Computed values

Task: estimate the PBE0 result for Hg2SeTe (P3m1, no. 156) (remark: doubtful: the k-mesh, or the interpolation on it, may be too coarse).
Answer: computed smallest direct gap 0.614 eV

Q: What does DFT-PBEsol give for RbKNb2O6 (P4/mmm, no. 123) (+0.8% uniaxial strain parallel to [001])?
A: The CBM effective mass is 0.38 m₀.

Q: What does DFT (r2SCAN) give for NaBiTeSe (P3m1, no. 156) (P3m1 ordered phase, 50% dissimilar pairs) (remark: doubtful: it includes the strain energy of another functional's geometry)?
A: The energy difference ΔE with respect to the P3m1 arrangement having 33% dissimilar-atom pairs is 19.51 meV/atom.

Q: What does DFT-PBE give for LaGaB2O6 (R3, no. 146)?
A: The crystal density is 4.500 g/cm3, the mean nearest-neighbour distance is 1.553 Å, the a-axis lattice constant is 4.981 Å, the c lattice constant is 16.81 Å and the average distance from the B site to its 6 nearest neighbors is 2.243 Å.

Q: What does DFT-PBEsol give for EuZn2Ge2 (P4/nmm) (+4.5% biaxial strain in the (110) plane)?
A: The a-axis lattice constant is 4.298 Å, the c lattice constant is 10.88 Å, the crystal density is 7.094 g/cm3, the mean nearest-neighbour distance is 2.676 Å, the minimum first-shell coordination distance d_min of Eu is 3.176 Å and the longest Eu bond length in the first coordination shell is 3.467 Å.
In experiments on unstrained EuZn2Ge2 (P4/nmm), a = 4.309, c = 10.793 Å (single crystal, single-crystal X-ray diffraction).

Task: estimate the DFT-PBEsol result for hexagonal NiSe.
Answer: V/N 14.7 Å³/atom
In the lab, NiSe (P63/mmc) shows a volume of 15.51 Å³/atom (diffraction).

Q: What does PET-OMat-S (machine-learned potential) give for Al3AsSb2 (Cm)?
A: The polycrystalline shear modulus in the Voigt-Reuss-Hill approximation is 30.91 GPa, the VRH-averaged elastic modulus E is 77.78 GPa, the highest Gamma-point phonon wavenumber of the calculated cell is 335.6 cm-1, the energy relative to the ordered Imm2 structure is 7.207 meV/atom, the Hill-averaged Poisson ratio is 0.258 and the Vickers hardness H_V from an empirical formula is 4.667 GPa.

Q: What does rigid-ion Morse (force field) give for Mg3Zn4O7 (R3m, no. 160) (R3m ordered phase, 29% dissimilar pairs)?
A: The C44 is 29.71 GPa, the Hill-averaged Poisson ratio is 0.385, the speed of sound (longitudinal, polycrystalline) is 6.404 km/s, the transverse elastic wave velocity in the polycrystal is 2.770 km/s and the elastic Debye temperature θ_D is 408.6 K.

Q: What does DFT (LDA) give for PbTiO3 (Pm-3m) (on the lattice of PbZrO3) (remark: doubtful)?
A: The hole conductivity effective mass (directional harmonic mean) is 1.758 m₀.

Task: estimate the DFT-PBE result for Li2AgSn (F-43m, no. 216).
Answer: formation enthalpy -0.38 eV atom⁻¹

Task: estimate the DFT (LDA) result for Li4AgInSn2 (R-3m, no. 166).
Answer: density of states within about 0.2 eV of the Fermi energy 0.329 states/eV per atom

Q: What does PBE+U give for Ba3VRh2O9 (P6_3/mmc, no. 194)?
A: The total magnetic moment per atom is 0.06 μ_B/atom.

Q: What does PBE+D3(BJ) give for WSTe (R3m, no. 160) (external pressure of 4 GPa)?
A: The V/N is 19.4 Å³/atom.

Task: estimate the DFT-PBE result for CdZnSn2Sb4 (I-4).
Answer: lowest zone-centre optic mode frequency (negative when imaginary) 38.16 cm-1

Q: What does MS2 give for a two-dimensional structure of MgBr2?
A: The E_vac − E_CBM is 1.86 eV.

Task: estimate the SevenNet-0 (machine-learned potential) result for RhNiAl2 (P4/mmm, no. 123).
Answer: formation enthalpy -0.88 eV atom⁻¹